Compound	Symmetry	Case	Method	Remark	Result	experimental value
In2Al4N3As3	P3m1	+3% shear strain between [0001] and [1-100]	rSCAN	-	DOS within ~0.4 eV of E_F 0.071 states/eV per atom	-
ordered Hg₀.₅Mg₀.₅Se₀.₅Te₀.₅	P4̄m2, no. 115	-	GGA-PBEsol	-	harmonic average of the effective mass of holes over crystal directions 0.150 m_e	-
Ti₄NbW₃Cu₄	Pmm2, no. 25	-	MACE-MPA-0 (machine-learned potential)	-	E − E(I4mm ordering) -0.693 meV atom⁻¹	-
NiVSb₂	P6₃/mmc, no. 194	-	r²SCAN	-	ΔH_f -0.08 eV atom⁻¹	-
Ti2Ir2Co2ZnGa	P-4m2	-	r2SCAN+rVV10	-	net spin moment 0.15 μB/atom	-
Mn₂Cu₂N	P4/mmm, no. 123	-	MGGAC	-	DOS within ~0.2 eV of E_F 0.504 states/eV per atom; spin polarisation near the Fermi level -66.19 %; largest local spin magnetic moment μ_spin 3.981 μ_B	-
AsFI₂	Cm, no. 8	-	r2SCAN+D3(BJ)	-	bulk modulus B 9 GPa	-
Mn₂FeNi₃	P4/mmm, no. 123	-	HSE	doubtful: it includes the strain energy of another functional's geometry	ΔH_f 0.07 eV atom⁻¹	-
Ni₂Cu₅	R3̄m, no. 166	-	PET-OMat-S (machine-learned potential)	-	Voigt–Reuss–Hill shear modulus 60.96 GPa; VRH-averaged elastic modulus E 162.1 GPa; C11 266.4 GPa; C12 115.0 GPa; C13 96.36 GPa; C33 275.5 GPa	-
Al5P3As2	C2	-	MACE-MPA-0+D3(BJ) (machine-learned potential)	-	Voigt–Reuss–Hill shear modulus 40.92 GPa; VRH-averaged elastic modulus E 107.8 GPa; VRH Poisson's ratio 0.317; theoretical Vickers hardness (H_v, empirical model) 6.179 GPa; longitudinal wave velocity of the polycrystalline aggregate 7.171 km s⁻¹; speed of sound (shear waves, polycrystal) 3.711 km s⁻¹	-
In₆Se₅S	P3m1, no. 156	-	rev-vdW-DF2	-	Voigt–Reuss–Hill shear modulus 14.41 GPa; VRH-averaged elastic modulus E 36.57 GPa; C11 63.15 GPa; C12 20.39 GPa; C13 13.18 GPa	-
Rh₄Pd₅	I4/mmm, no. 139	-	PET-OMat-S (machine-learned potential)	-	ΔH_f 0.08 eV atom⁻¹	-
Zr₂Si	I4/mcm, no. 140	uniaxial strain ε = +2.4% along [110]	TPSS	-	DOS within ~0.2 eV of E_F 0.507 states/eV per atom	-
LaAgBiF	P4/nmm, no. 129	-	PET-MAD-S 1.6 (machine-learned potential)	-	ΔH_f -1.84 eV atom⁻¹	-
LiRu3C	Pm-3m	-	AM05	doubtful: it includes the strain energy of another functional's geometry	ΔH_f 0.33 eV atom⁻¹	-
Ca₃SiO	Imma, no. 74	-	HSE	-	ΔH_f -1.51 eV atom⁻¹	-
TlNa₂Bi	Pmmn, no. 59	-	GGA-PBEsol	-	Debye temperature Θ_D from the average sound velocity 169.2 K	-
Rb₂WClI₂Br₃	Fmm2, no. 42	uniaxial strain ε = +1% along [100]	GGA-PBEsol	-	calculated energy band gap 0.00 eV	-
ThCuSbO	P4/nmm, no. 129	-	MACE-MPA-0 (machine-learned potential)	-	C44 16.47 GPa; VRH Poisson's ratio 0.373; longitudinal wave velocity of the polycrystalline aggregate 3.886 km s⁻¹; speed of sound (shear waves, polycrystal) 1.747 km s⁻¹; Debye temperature Θ_D from the average sound velocity 219.2 K	-
Fe3Ni	Cmmm	-	GGA-PBEsol	doubtful: two programs disagree under PBEsol	DOS within ~0.2 eV of E_F 1.109 states/eV per atom	-
SiCl₂F₃I	Cmce, no. 64	-	r2SCAN+D3(BJ)	-	maximum first-shell bond length around chlorine 2.520 angstrom	-
Nb₂Ru	I4/mcm, no. 140	-	r²SCAN	-	DOS within ~0.2 eV of E_F 1.001 states/eV per atom	-
Co₄CuIn₅	P4/mmm, no. 123	-	PBEsol+DMFT	-	largest screened d-shell local moment in the paramagnetic phase 0.377 μ_B; maximum instantaneous local moment of a d shell 1.400 μ_B; mass enhancement factor 1.749	-
SnPbS₂	Pmmm, no. 47	-	PET-OMat-S (machine-learned potential)	-	ΔH_f -0.49 eV atom⁻¹	-
In₂Se₅	Cc, no. 9	-3% [100] uniaxial strain, lateral dimensions fixed	r2SCANh	-	calculated minimum direct band gap 2.159 eV	-
W₂VS₅Te	P3m1, no. 156	-	HSE06+D3(BJ)	-	DOS within ~0.2 eV of E_F 0.051 states/eV per atom; spin polarisation near the Fermi level 51.31 %; largest local spin magnetic moment μ_spin 1.148 μ_B	-
Ga₄SbSe₃	I4/mmm, no. 139	-	MACE-MPA-0 (machine-learned potential)	-	lowest optical-branch frequency at the BZ center (negative for an imaginary mode) -50.16 cm-1	-
CaTiH₄	R3̄m, no. 166	-	optB88-vdW	-	DOS within ~0.2 eV of E_F 0.320 states/eV per atom	-
UCoGa₅	P4/mmm, no. 123	-	TM	-	cell volume per atom 16.4 Å³ per atom	volume 17.24 Å³/atom (diffraction)
Tl₂RhF₆	Fm3̄m, no. 225	uniaxial strain ε = -1% along [110]	HSE	doubtful: the cells may differ in a second way, such as a distortion that only some of them made, so their differences needn't come from the stated change	calculated energy band gap 1.43 eV	-
Fe₁₃Ni	Amm2, no. 38	+1.5% (100) biaxial strain	GGA-PBEsol	doubtful	calculated energy band gap 0.00 eV	-
C₄F₆	R3̄m, no. 166	-	PET-MAD-S 1.6+D3(BJ) (machine-learned potential)	-	cell volume per atom 13.2 Å³ per atom	-